compound; space group; theory; volume [Å³/atom]; experiment
Mg4Zn12SeS15; R3m; r2SCAN; 20.5; -
Ga9As8N; P1; HSE06; 21.3; -
ε-tantalum nitride; P-62m; revTPSS; 11.3; volume = 11.34 Å³/atom (diffraction)
Sc3Co2Ge3; Cmcm; r2SCAN; 16.5; volume = 16.76 Å³/atom (diffraction)